First-principles data

NbMo3Se2Te6 (space group P3m1); BEEF-vdW; magnetization M 0.04 μB per atom
CoAgCu3 (space group R3m); HSE06; magnetization M 0.37 μB per atom
MoVS4 (space group P-6m2); rVV10; magnetization M 0.14 μB per atom
BaMn2Bi2O (space group P4/mmm); AM05; magnetization M 0.00 μB per atom
Mn2GaGe (space group Fm-3m); HSE06; magnetization M 2.15 μB per atom
MnNi7 (space group Fm-3m); OFR2; magnetization M 0.99 μB per atom
Heusler FeCo2Ge (space group Fm-3m); rMGGAC; magnetization M 1.50 μB per atom [experimental value: saturation moment per atom = 1.498 μB (polycrystal, saturation magnetization)]
BaCoNiAs2 (space group I-4m2), lattice parameters set to BaCoNiP2 values; LAK; magnetization M 0.34 μB per atom
Re2SSeTe2 (space group P3m1); r²SCAN (remark: doubtful); magnetization M 0.22 μB per atom
WCo3AlCu (space group I4/mmm); WC; magnetization M 0.13 μB per atom
VInO2 (space group R-3m); HSE06; magnetization M 0.50 μB per atom
MnCo2Sn (space group Fm-3m), +3% axial strain in the [110] direction; r2SCAN+rVV10; magnetization M 1.30 μB per atom [experimental value: unstrained MnCo2Sn (Fm-3m): saturation moment per atom = 1.27 μB]
HfNbVN3 (space group P312); optB86b-vdW; magnetization M 0.12 μB per atom
ZrTi3Pb2O4 (space group Amm2); GGA-PBEsol; magnetization M 0.14 μB per atom
Ti2FeZn3 (space group R-3m); r²SCAN; magnetization M 0.36 μB per atom
Cu2SnGeO6 (space group Pmm2); PBEsol+SOC (remark: not the ground state); magnetization M 0.16 μB per atom